LiCuPa2S5 (space group Cmc21)
functional: r²SCAN
magnetic moment: 0.00 μB per atom

monoclinic ErTaO₄ (space group P2/c)
functional: HSE06
remark: 4f levels left out
calculated least direct gap: 6.13 eV
calculated band gap with spin-orbit coupling: 5.65 eV
calculated least direct gap with spin-orbit coupling: 6.05 eV

tetragonal MoMnGe (space group I4/mmm)
functional: r²SCAN
colour CIELAB (L*): 75
colour CIELAB (a*): -3
colour CIELAB (b*): 2
colour CIELAB (C*): 4

C2H10AlB5N2O10 (space group Pc)
functional: r²SCAN+rVV10
volume: 9.1 Å³ per atom
experiment: volume = 9.34 Å³/atom (293 K, diffraction)

monoclinic C₁₂H₁₂CoN₈ (space group P2₁/c)
functional: r²SCAN+rVV10
distance to the next valence band of its spin: 0.00 eV

Cs4TlF5 (space group I4)
functional: r²SCAN shifted to the HSE06 gap
refractive index at long wavelengths: 1.62
electronic permittivity: 2.61
refractive index at 589 nm: 1.64
birefringence at long wavelengths: 0.003
birefringence at 589 nm: 0.003
Abbe number: 43

rhombohedral Sc₄Rh₂InGa (space group R3̄m)
functional: r²SCAN
volume: 18.5 Å³ per atom

FeNbTe2 (space group Pmna)
functional: r²SCAN+rVV10
field gradient Vzz (Fe): 6.71 ×10²¹ V/m²
field gradient's asymmetry (Fe): 0.36
field gradient Vzz (Nb): 7.58 ×10²¹ V/m²
field gradient's asymmetry (Nb): 0.21
quadrupole coupling size (Nb): 58.7 MHz
highest NQR line (Nb): 9.74 MHz

monoclinic BaCuIrO₆ (space group C2)
functional: r²SCAN
hole mass (along a): 13 m_e
hole mass (along b): 26 m_e
hole mass (normal to the ab plane): 28 m_e

triclinic YPSe₂S₂ (space group P1̄)
functional: r²SCAN+rVV10
electron mass (at 9° from b): 0.48 m_e
electron mass (at 14° from the normal to the bc plane): 0.81 m_e
electron mass (at 13° from the normal to the ab plane): 7.0 m_e

K3NaVCl6 (space group R-3c)
functional: r²SCAN+U+rVV10
Neel temperature: 1.6 K
mean field temperature: 2.4 K
Curie Weiss temperature: -1.8 K
magnon bandwidth: 0.45 meV
fastest magnon speed: 0.33 km/s
slowest magnon speed: 0.18 km/s

orthorhombic BaIrSb₂ (space group Cmcm)
functional: r²SCAN+rVV10
elastic constant (C11): 118 GPa
elastic constant (C12): 40.9 GPa
elastic constant (C13): 46.3 GPa
elastic constant (C22): 125 GPa
elastic constant (C23): 60.4 GPa
elastic constant (C33): 140 GPa

cubic TiCoRuSi (space group F4̄3m)
functional: r²SCAN
interband ε2 (0.5 eV): 28
interband ε2 (0.75 eV): 17
interband ε2 (1 eV): 5.3
interband ε2 (1.25 eV): 8.5
interband ε2 (1.5 eV): 13
interband ε2 (2 eV): 12

monoclinic Ba₂UNpS₆ (space group P2₁/c)
functional: r²SCAN+rVV10
volume: 27.9 Å³ per atom

AgSe (space group P-1)
functional: r²SCAN shifted to the HSE06 gap
refractive index at long wavelengths: 3.37
electronic permittivity: 11.3
refractive index at 589 nm: 3.56
birefringence at long wavelengths: 0.939
birefringence at 589 nm: 1.669
onset of direct absorption at 1 per μm: 0.86 eV

Cu2Sb (space group P4/nmm)
functional: r²SCAN
bulk modulus: 102 GPa